Calculated properties

## GaHf2Sb3 [#115], (110) surface plane
r²SCAN results
surface energy: 1.0 J/m2

## W2InRbO8 [#164]
HSE06 results
magnetization M: 0.0 μB/atom

## InYSe3 [#160]
AMSET (on r²SCAN's bands) results
μe in the photodiode: 120.6 cm² V⁻¹ s⁻¹
μp in the photodiode: 19.7 cm² V⁻¹ s⁻¹

## C8N2F4 [C2]
r²SCAN+rVV10 results
ρ_calc: 1.70 g/cc
formation energy with respect to competing phases: 425 meV atom⁻¹
atomization energy per atom: 5.65 eV atom⁻¹

## copper barium tin selenide [#40]
r²SCAN+rVV10 results
E_form: -0.9 eV atom⁻¹

## Ti6C5 [#12]
anisotropic Eliashberg theory in r²SCAN results
anisotropic Eliashberg Tc (r2SCAN): 0.0 K

## OsW2B2 [#58]
r²SCAN results
ρ_calc: 17.25 g/cc
formation energy with respect to competing phases: 35 meV atom⁻¹
atomization energy per atom: 7.56 eV atom⁻¹
DOS at EF: 0.48 per eV per atom

## GdTlK2I6 [#14]
a symmetry test for piezoelectricity results
largest squared coupling factor of the longitudinal thickness mode: 0.0 %
maximum longitudinal piezoelectric strain coefficient: 0.0 pC/N
magnitude of the longitudinal piezoelectric coefficient d33 along c: 0.0 pC/N
e33,max: 0.00 C/m²
largest transverse piezoelectric stress coefficient e31,f of a film clamped in plane: 0.00 C/m²
maximum longitudinal piezoelectric voltage coefficient: 0.0 mV m/N

## WMn3O6 [#148]
r²SCAN+U results
calculated minimum direct band gap: 2.04 eV

## AlInS3 [#169]
r²SCAN results
ε_elec from r2SCAN: 5.12

## V4CaO10 [#2]
r²SCAN+U results
E_form: -2.6 eV atom⁻¹

## Al4NiEr [#63]
r²SCAN results
avg. imaginary dielectric constant from band-to-band transitions (800–2500 nm): 37.7
mean absorption cross section per unit volume of a small sphere in water at wavelengths from 700 to 1350 nm: 4.6 μm² per μm³
mean absorption cross section per unit volume of a small sphere in water at wavelengths from 400 to 700 nm: 11.6 μm² per μm³

## InNaSi2O6 clinopyroxene
r²SCAN results
highest principal lattice thermal conductivity (LTC) at 300 K from an r2SCAN phonon BTE calculation: 6.49 W m⁻¹ K⁻¹

## rock-salt rubidium bromide
HSE06 results
calculated VBM–CBM gap: 5.4 eV
experiment: band gap = 7.2 eV

## RbSb2Se4 [#2]
HSE06 results
calculated minimum direct band gap: 2.14 eV

## BeZn2MgO4 [#31], temperature: 300
Boltzmann equation in r²SCAN results
avg. lattice thermal conductivity (LTC) at 300 K with the r2SCAN meta-GGA: 21.5 W m⁻¹ K⁻¹
minimum principal component of κph(300 K) from the BTE at the r²SCAN level: 18.95 W m⁻¹ K⁻¹
max-to-min anisotropy ratio of the phonon thermal conductivity at 300 K from r²SCAN BTE calculations: 1.24
average phonon linewidth-to-frequency ratio at 300 K from the Boltzmann transport equation with r2SCAN: 0.80 %
Wigner coherence term as a fraction of the total lattice thermal conductivity at 300 K (r2SCAN, Boltzmann transport): 1.00 %